When Au3TaS2Te2 (space group Cmm2) (-2.4% biaxial strain in the (010) plane) is calculated with HSE06@PBE, the calculated E_g is 1.39 eV.

When TaSnSe4 (space group P2/m, No. 10) (uniaxially strained by +1.5% along [001]) is calculated with PBE+D3(BJ), the calculated E_g is 0.00 eV.

When natrite (Na2CO3) ((010) in-plane biaxial strain of +1%) is calculated with TPSS, the calculated E_g is 4.57 eV.

In experiments on Ba2In2O5 (Ima2), the optical gap is 2.94 eV (at an unstated temperature, by diffuse reflectance spectroscopy, on a polycrystal). We ran HSE06@PBE on Ba2In2O5 (space group Ima2) and found that its calculated E_g is 2.29 eV.

We ran PBEsol on MnFe2Pd3Ni6 (space group Pmm2, No. 25) and found that its calculated E_g is 0.00 eV.

We ran vdW-DF on Sn2Ge3Te5 (space group C2/m, No. 12) and found that its calculated E_g is 0.54 eV.

When NbVN2 (space group P3m1, No. 156) is calculated with PW91, the calculated E_g is 0.00 eV.

Experimentally, unstrained PbS (Fm-3m) has a band gap of 0.41 eV (direct). When galena (PbS) (space group Fm-3m) (-0.75% biaxial strain in the (001) plane) is calculated with WC, the calculated E_g is 0.32 eV.